formula, space group, system, experiment, functional, result
CH₃PbNO, Pnma, -, -, rVV10, bulk modulus B_0 13 GPa
CH₃N₃O₂S, P1̄, +3% uniaxial strain along [001], "unstrained CH3N3O2S (P-1): volume = 11.45 Å³/atom (120 K, diffraction)", rVV10, V/N 11 A^3/atom
Y₂ZnHfO₆, C2/m, -, -, r2SCANh, calculated E_g 5.1 eV
NbCo₄Al₃, I4/mmm, -, -, DFT-PBEsol, net spin moment 0.3 Bohr magnetons per atom
CaIn₅O₈, F4̄3m, at 5 GPa, -, DFT-r2SCAN, V/N 14 A^3/atom
OsMn2Al3, P4/mmm, -, -, DFT-PBEsol, V/N 13 A^3/atom
ordered Hg₀.₂Cd₀.₈Te, R3m, -, -, PET-MAD-S 1.6 (machine-learned potential), formation energy from the elements -0.5 eV per atom
Cs2RhCl5, P4/mmm, -, -, WC, calculated E_g 0.0 eV